| Crystal | Space group | System | measured | Functional | Remark | Result |
|---|---|---|---|---|---|---|
| MoSb2 | Pnnm | - | - | PBEsol | - | cell parameter a 6.290 angstrom; lattice parameter b 6.869 angstrom; length of lattice vector c 3.168 angstrom; density ρ 8.238 g/cc; average nearest-neighbor distance ⟨d_NN⟩ 2.692 angstrom; minimum first-shell distance around Sb 2.692 angstrom |
| GaS | - | sheet, -1.2% biaxial strain in its plane | - | PBE | - | calculated minimum direct band gap 2.634 eV |
| GaAlP2 | Cm, No. 8 | Cm-type order, 56% pairs of dissimilar atoms | - | r2SCAN | - | mean atomic volume 20.4 Å³ per atom |
| HgZn5Se6 | Pm | +1% biaxial strain in the (001) plane | - | r2SCAN | - | maximum first-shell Hg–neighbour separation r_max 2.648 angstrom; out-of-plane strain ε_⊥ for the (001) orientation -0.677 % |
| Ca2SSe | R-3m, No. 166 | - | - | PET-MAD-S 1.6 (machine-learned potential) | - | mean atomic volume 24.7 Å³ per atom |
| GeSiC2 | P3m1 | - | - | PBE | - | calculated minimum direct band gap 3.244 eV |
| ZnCr2O4 | Fd-3m, No. 227 | under biaxial strain of +2.4% in the (001) plane | unstrained ZnCr2O4 (cubic spinel, Fd-3m): highest zone-centre phonon = 692 cm⁻¹ (single crystal, Raman scattering) | MACE-MPA-0 (machine-learned potential) | not the ground state; without LO-TO splitting | highest phonon wavenumber at q = 0 (without LO–TO splitting) 589 cm-1 |
| LaNi2Si | R-3m, No. 166 | applied [0001]–[11-20] shear of +3.38% | - | r2SCAN | - | average nearest-neighbor distance ⟨d_NN⟩ 2.505 angstrom; minimum first-shell distance around Si 2.345 angstrom; maximum first-shell Si–neighbour separation r_max 2.355 angstrom |
| NaVO2 | C2/m, No. 12 | - | - | vdW-DF | - | net magnetization 0.00 μB/atom |
| cubic NbC | - | - | zone-centre TO phonon = 17 THz, or 567 cm⁻¹ (zone-centre optical mode, TO and LO not distinguished) | revPBE | without LO-TO splitting | highest phonon wavenumber at q = 0 (without LO–TO splitting) 513 cm-1 |
| AlB3N4 | Amm2, No. 38 | - | - | r2SCAN | - | effective mass of electrons 0.94 m₀ |
| HfPbSi2O8 | Imm2, No. 44 | at 5 GPa | - | PBEsol | - | effective mass of electrons 0.29 m₀ |
| LiLa4CoO8 | Cmmm, No. 65 | - | - | r2SCAN | - | net magnetization 0.00 μB/atom |
| AgTaO3 | R-3c, No. 167 | +4.5% [1-100] uniaxial strain | unstrained AgTaO3 (R3c): volume = 12.10 Å³/atom (diffraction) | r2SCAN+rVV10 | - | mean atomic volume 12.2 Å³ per atom |
| BaIn2 | P4/nmm, No. 129 | - | - | PET-OMAD-S (machine-learned potential) | - | softest optical mode frequency at q = 0 (negative if unstable) 45.96 cm-1 |
| 4H-SiC | P63mc | at 4 GPa | SiC (4H, P63mc) at ambient pressure: electronic permittivity = 6.56 (in the basal plane) | PBEsol | - | softest optical mode frequency at q = 0 (negative if unstable) 188.5 cm-1; average electronic part of the relative permittivity 7.166 |
| SnSi4C5 | P3m1, No. 156 | under biaxial strain of +0.5% in the (11-20) plane | - | GFN1-xTB (tight binding) | - | softest optical mode frequency at q = 0 (negative if unstable) 88.76 cm-1 |
| Zn4SSe3 | P1 | Cm order with 42% unlike pairs | - | PBE+D3(BJ) | - | calculated energy gap 1.42 eV |
| ScInAlN3 | P-3m1, No. 164 | P-3m1-type order, 17% pairs of dissimilar atoms | - | LAK | doubtful: it includes the strain energy of another functional's geometry | heat of formation -1.01 eV per atom |
| TiSiC2 | P6_3mc, No. 186 | under biaxial strain of -2% in the (0001) plane | - | PBE | - | calculated energy gap 0.77 eV |
| Sr2ScTaO6 | P4/mmm, No. 123 | - | - | PBEsol | doubtful | direction-averaged hole mass m_h (harmonic mean) 1.438 m₀ |
| bcc Mo | - | - | volume = 15.59 Å³/atom (diffraction) | r2SCAN | - | mean atomic volume 15.7 Å³ per atom |
| ZrTa5C6 | P2/m, No. 10 | under biaxial strain of -3% in the (001) plane | - | PBEsol | - | density of states within about 0.4 eV of the Fermi energy 0.309 states/eV per atom; energy relative to the unstrained structure 42.47 meV/atom; avg. in-plane stress (+ = tension) -21.10 GPa |
| PbSrHfSnO6 | P4/mmm, No. 123 | - | - | PBEsol | - | effective mass of electrons 0.43 m₀ |
| LaTaO4 | P-4m2, No. 115 | - | - | PBE | - | heat of formation -2.88 eV per atom |
| TlBiS2 | R-3m, No. 166 | under biaxial strain of -0.75% in the (0001) plane | - | WC | - | energy relative to the unstrained structure 0.748 meV/atom; avg. in-plane stress (+ = tension) -0.573 GPa |
| Al7As2Sb5 | R3m | - | - | PBE | - | mean atomic volume 28.3 Å³ per atom |
| TaN | P6_3/mmc, No. 194 | in the HfN lattice | - | PBE | doubtful | average band velocity magnitude at E_F 4.987 10⁵ m/s |
| ZrMoC2 | R-3m, No. 166 | - | - | PBE | - | heat of formation -0.47 eV per atom |
| TaNbC2 | P4/mmm, No. 123 | - | - | PW91 | - | heat of formation -0.66 eV per atom |
| MgBNi3 | Pm-3m | on the lattice of MgCNi3 | - | revPBE | - | density of states within about 0.2 eV of the Fermi energy 0.751 states/eV per atom; max. atomic spin moment m_s 0.000 μ_B |
| GaKO2 | P6_3/mmc, No. 194 | - | GaKO2 (Pbca): volume = 15.07 Å³/atom (diffraction) | SevenNet-0 (machine-learned potential) | - | mean atomic volume 14.6 Å³ per atom |